formula; space group; system; method; remark; result; experiment
InGa2Al3P6; C2; (100) surface, 17.6 Å film; PET-OMAD-S (machine-learned potential); -; surface formation energy 0.92 J/m2; -
ScTiAg4; P4/mmm; -; SevenNet-l3i5 (machine-learned potential); -; "G_H 19.81 GPa; Hill-averaged Young's modulus 55.78 GPa; C11 107.5 GPa; C12 104.7 GPa; C13 89.11 GPa; C33 130.0 GPa"; -
ordered HfTa0.5Nb0.5O4; Cmm2; neutral vacancy on the oxygen sublattice (site 4 of 4), periodic cell with 24 atoms; HSE12; doubtful: the average over energy may be far from the value at the Fermi level itself, and can even change the other way; DOS within ~0.4 eV of E_F 0.102 states/eV per atom; -
VPt2Pd6(100); Fmmm; 3.8 Å slab; PBEsol; doubtful; DOS within ~0.2 eV of E_F 1.144 states/eV per atom; -
Ba3AlN3; P63/m; (0001) surface, 11.1 Å film; HISS; doubtful: it includes the strain energy of another functional's geometry; surface formation energy 0.43 J/m2; -
Hf2WGa3; R-3m; -; MACE-MPA-0 (machine-learned potential); -; ΔE_f -0.34 eV per atom; -
ordered Zr0.5Ti0.5S2; P2/m; 2D sheet, 1L; BEEF-vdW; -; directionally averaged hole effective mass (harmonic mean) 0.222 m_0; -
Co3Ag; P-6m2; -; MACE-MPA-0 (machine-learned potential); -; cell volume per atom 12.8 Å³ per atom; -
MnPt2Ni9; -; film with its surfaces parallel to the (0001) planes, approx. thickness: 12 Å, orientation: {111} (parent cubic basis); PBEsol; -; WF 5.25 eV; -
ZrTaCSn; P-3m1; -; r2SCAN; -; ΔE_f -0.66 eV per atom; -
Y2PdSe; R-3m; (11-20) surface, 7.9 Å film; WC; -; WF 3.28 eV; -
Mg2Zn3S4Se; Imm2; -; HISS; -; "theoretical maximum gap around the Fermi energy 3.881 eV; theoretical occupied-unoccupied gap 3.881 eV"; -
Ag2NiO2; R-3m; N substituting for O, 7.14% N; r2SCAN; doubtful; "spin polarisation near the Fermi level 75.12 %; total spin magnetic moment of the cell 4.856 μB"; -
ordered La4As2.5P0.5; I-4; zirconium substitutional on lanthanum (9-fold site), 1 out of 16; r2SCAN; doubtful; substitution energy E_sub 1.33 eV; -
Ruddlesden-Popper barium orthostannate; -; -; HSE06; -; cell volume per atom 16.3 Å³ per atom; volume 16.17 Å³/atom (diffraction)
Fr6Ga8Sn; Cm; near configuration; r2SCAN; -; theoretical occupied-unoccupied gap 0.000 eV; -
V3Pd4; Cmmm; silver substitutional on palladium (15-fold site), 1 out of 16; r2SCAN; -; DOS within ~0.4 eV of E_F 0.845 states/eV per atom; -
HfNb3C2N2(010); Cm; 4.6 Å slab; PBEsol; -; WF 3.88 eV; -
TaPtTe5; Cmcm; -; optB88-vdW; -; DOS within ~0.4 eV of E_F 0.285 states/eV per atom; -
BaLa2Zn3; P4/mmm; neutral zinc-on-lanthanum antisite defect, 24-atom cell, chemical potentials of the pure elements; BEEF-vdW; doubtful: it includes the strain energy of another functional's geometry; E_f 1.25 eV; -
Ag5Cu2; C2/m; neutral silver-on-copper antisite defect, periodic cell with 35 atoms; r2SCAN; -; DOS within ~0.4 eV of E_F 0.275 states/eV per atom; -
ScAlAs2S8; P-4; -; HSE06; -; theoretical bandgap 2.53 eV; -
calcium diantimonide; Fddd; gallium substitutional on antimony (next to 4 Ca and 8 Sb), 1 out of 16; PBEsol; -; substitution energy E_sub 0.41 eV; -
Zr6RuBi2; P31m; neutral zirconium-on-bismuth antisite defect, 27-atom cell, chemical potentials of the pure elements; r2SCAN; -; E_f 2.02 eV; -